Computed values

With DFT (r2SCAN), we obtain for Ga2Au2ZrHf in No. 187 an electrical resistivity at 300 K of 54.0 uOhm cm. Calculations on Cu2CaSi2 in No. 139 with DFT (r2SCAN) yield an electrical resistivity at 300 K of 8.5 uOhm cm. With DFT (r2SCAN), we obtain for Hg2MgNa in No. 225 an electrical resistivity at 300 K of 12.8 uOhm cm. With DFT (r2SCAN), we obtain for CuPt2Li in No. 10 an electrical resistivity at 300 K of 4.8 uOhm cm. Calculations on Al2SrSiP in No. 156 with DFT (PBEsol) yield an electrical resistivity at 300 K of 30.8 uOhm cm. Calculations on Li2PdH2 in I4/mmm with DFT (r2SCAN) yield an electrical resistivity at 300 K of 10.8 uOhm cm. Calculations on LuIn3 in Pm-3m with DFT (r2SCAN) yield an electrical resistivity at 300 K of 12.1 uOhm cm. Experimentally, it has a resistivity of 13.6 μΩ cm (AuCu3 type, single crystal, 300 K, four-probe dc). With DFT (r2SCAN), we obtain for AlScSi in No. 63 an electrical resistivity at 300 K of 16.5 uOhm cm. Calculations on SnMg4CsSb2 in No. 123 with DFT (PBEsol) yield an electrical resistivity at 300 K of 88.5 uOhm cm. Calculations on Pd3Ni3Si2P in No. 189 with DFT (PBEsol) yield an electrical resistivity at 300 K of 11.8 uOhm cm. With DFT (r2SCAN), we obtain for PbPd6Mg in No. 225 an electrical resistivity at 300 K of 17.8 uOhm cm. With DFT (PBEsol), we obtain for RuNaAs in No. 129 an electrical resistivity at 300 K of 23.5 uOhm cm. Calculations on RhPdO2 in No. 166 with DFT (r2SCAN) yield an electrical resistivity at 300 K of 13.5 uOhm cm. In the lab, RhPdO2 (R-3m) shows a resistivity of 10 μΩ cm (in the basal plane, 300 K, ion-beam-patterned bar). Calculations on InY3N in No. 221 with DFT (r2SCAN) yield an electrical resistivity at 300 K of 25.1 uOhm cm. With DFT (r2SCAN), we obtain for ordered Mg0.4Zn0.6Pd in No. 123 an electrical resistivity at 300 K of 4.9 uOhm cm. Calculations on Ag2Y in No. 139 with DFT (PBEsol) yield an electrical resistivity at 300 K of 10.6 uOhm cm. With DFT (r2SCAN), we obtain for K5Rb2BH4 in No. 119 an electrical resistivity at 300 K of 12.8 uOhm cm. Calculations on Y3GaBr3 in Pm-3m with DFT (PBEsol) yield an electrical resistivity at 300 K of 29.9 uOhm cm. With DFT (PBEsol), we obtain for CuSrH3 in No. 221 an electrical resistivity at 300 K of 47.8 uOhm cm. Calculations on Cu2HfSi2 in No. 139 with DFT (r2SCAN) yield an electrical resistivity at 300 K of 26.8 uOhm cm. Calculations on AlGaSr in No. 187 with DFT (PBEsol) yield an electrical resistivity at 300 K of 32.3 uOhm cm. Calculations on Ga2ZrMg in No. 123 with DFT (r2SCAN) yield an electrical resistivity at 300 K of 9.3 uOhm cm. Calculations on Pd3Ni3Ge2Si in No. 189 with DFT (PBEsol) yield an electrical resistivity at 300 K of 17.4 uOhm cm. Calculations on Be2Zr in No. 194 with DFT (PBEsol) yield an electrical resistivity at 300 K of 44.1 uOhm cm.